First-principles data

According to r²SCAN+D4, smirnite (Bi<sub>2</sub>O<sub>2</sub>(TeO<sub>3</sub>)) (remark: without LO-TO splitting) has a highest Γ-point phonon frequency of 767 cm-1. When Bi2O2(TeO3) (Aem2) is measured, the highest zone-centre phonon is 762 cm⁻¹ (nanostructure, 20 nm, Raman).
According to DFT-r2SCAN, wolframite-type InVO4 in P2/c has a formation energy from the elements of -2.2 eV/atom.
At the DFT-HSE06 level, inverse spinel Mg2SnO4 in Imma shows a theoretical minimum direct band gap of 4.48 eV and a theoretical E<sub>g</sub> (with SOC) of 4.48 eV.
According to DFT-r2SCAN, calcium iodate in P2<sub>1</sub> has an ε<sub>inf</sub> of 3.25, a lowest zone-center optical phonon frequency of 53 cm-1, a highest zone-centre vibrational frequency including the LO shift of 858 cm-1 and an average frequency of the IR-active modes of 182 cm-1.
At the r²SCAN+D4 level, Bi<sub>3</sub>CdO<sub>5</sub>I in P-1 shows a total magnetic moment per atom of 0.0 μ_B/atom.
According to DFT-PBEsol, Th<sub>3</sub>InC in Pm-3m (wavelength: 485, thickness: 10) has a plasma energy (minimum over polarisation directions) of 4.32 eV, a reflectance (485 nm) of 61 %, a localised surface plasmon Q factor (−ε<sub>1</sub>/ε<sub>2</sub>) for 485 nm light of 0.43, a L* colour parameter of 82, a color coordinate a* of 2 and a b* (yellowness/blueness) of -1.
According to r²SCAN, of the electrons alone, at long wavelengths, boron trioxide in C2 has an optical birefringence of 0.088 and a refractive index n of 1.491. In experiments on B2O3 (amorphous, vitreous), the refractive index is 1.463 (287.6 K). In experiments on B2O3 (hexagonal, P3121), the size of the birefringence is 0.033.
According to r²SCAN+rVV10, CsCu2S2 in I4/mcm has a maximum on-site magnetic moment of 0.05 μ_B, a J<sub>s</sub> of 0.01 T, an abs(P(E<sub>F</sub>)) of 14 % and a lowest energy among non-FM spin configurations, referenced to FM of 0.5 meV per magnetic atom.